Calculated properties

formula, space group, case, functional, remark, result, measured
VN, "P63/mmc, hexagonal", pressurized to 9 GPa, MACE-MPA-0 (machine-learned potential), -, volume per atom 9 Å³ per atom, VN (Fm-3m) at ambient pressure: volume 8.79 Å³/atom (diffraction)
argutite (GeO2), -, pressurized to 9 GPa, vdW-DF-cx, without LO-TO splitting, ω_max(Γ) 856 cm⁻¹, "GeO2 (rutile, P42/mnm) at ambient pressure: highest zone-centre phonon 870 cm⁻¹ (single crystal, nonpolarized backscattering Raman)"
AlGaN2, "Pmc21, orthorhombic", -, GW (G₀W₀@PBE), -, theoretical bandgap 4.4 eV, -
MgAg2GeS4, "I-4, tetragonal", -, PET-MAD-S 1.6 (machine-learned potential), -, volume per atom 22 Å³ per atom, -
HfN, "P63/mmc, hexagonal", NiAs-type before relaxation, DFT (PBEsol), -, average DOS within approximately ±0.2 eV of the Fermi level 0.359 states/eV per atom; energy relative to the P63/mmc phase 343.1 meV/atom, -
NbCuO3, "R-3c, rhombohedral", -, r2SCAN meta-GGA, -, conduction-band effective mass 0.53 m_e, -
hexagonal AlYO3, "P63/mmc, hexagonal", -, DFT (PBEsol), -, ρ 4.664 g cm⁻³; average nearest-neighbor distance 1.930 Å; lattice constant a 3.447 Å; lattice parameter c 11.34 Å; min. NN distance for Al 1.806 Å, "a = 3.678, c = 10.52 Å (hexagonal); AlYO3 (orthorhombic, Pnma): density 5.35 g/cm³ (single crystal, undoped)"
Ti2SiGe, "Pmmm, orthorhombic", -, LDA+SOC, -, average DOS within approximately ±0.2 eV of the Fermi level 0.618 states/eV per atom, -
LaZnKH6, "P3m1, trigonal", -, PBE+U, -, harmonic mean of the directional hole effective masses 0.532 m_e, -
ScBiAu2O4, "P-3m1, trigonal", -, mBJ, -, conduction-band effective mass 0.63 m_e, -
AlAg, Pm-3m, -, DFT (PBE), -, volume per atom 17 Å³ per atom, AlAg (R-3m): volume 17.18 Å³/atom (diffraction)
RhMn3N, "Pm-3m, cubic", pressurized to 12 GPa, DFT (PBE), -, volume per atom 10 Å³ per atom, -